DFT results

Task: estimate the r2SCAN meta-GGA result for Cd3Zn2Se4Te in Cm.
Answer: mean atomic volume 27.4 Å³ per atom

Q: What does HSE06 hybrid DFT give for monoclinic Ba2 O5 Sc2 in No. 12?
A: The mean atomic volume is 16.5 Å³ per atom.

Q: What does HISS give for rhombohedral Ag3 C6 Li1 Na2 in No. 155?
A: The mean atomic volume is 20.3 Å³ per atom.

Task: estimate the HSE06 hybrid DFT result for Rb2InBr5 in P4/mmm.
Answer: mean atomic volume 40.4 Å³ per atom

Q: What does PBEsol+D3 give for beta-cristobalite SiO2 in I-42d (remark: doubtful: it relaxed to a cell whose proportions differ from the given one's by over 8%)?
A: The mean atomic volume is 13.0 Å³ per atom.
When SiO2 (P3121) is measured, the volume is 12.58 Å³/atom (diffraction).

Task: estimate the DFT-LDA result for rhombohedral Ba1 Si1 Sr1 Zn1 in No. 160.
Answer: mean atomic volume 31.3 Å³ per atom

Task: estimate the HSE06 hybrid DFT result for rhombohedral Cs4 Sb2 Zn1 in No. 166.
Answer: mean atomic volume 54.1 Å³ per atom

Task: estimate the HSE06 hybrid DFT result for monoclinic As2 Ga2 In1 Sb1 in No. 8.
Answer: mean atomic volume 26.8 Å³ per atom

Q: What does r2SCAN meta-GGA give for orthorhombic Ga2 Ni1 Rh3 in No. 65?
A: The mean atomic volume is 13.2 Å³ per atom.

Q: What does optB88-vdW give for rhombohedral Mg2 S1 Se1 in No. 166 (-0.5% equibiaxial strain in (0001))?
A: The mean atomic volume is 19.4 Å³ per atom.

Task: estimate the rVV10 result for Bi4Se2S in R-3m.
Answer: mean atomic volume 31.0 Å³ per atom

Task: estimate the r2SCAN meta-GGA result for orthorhombic La1 Ni2 Ti1 in No. 38.
Answer: mean atomic volume 18.1 Å³ per atom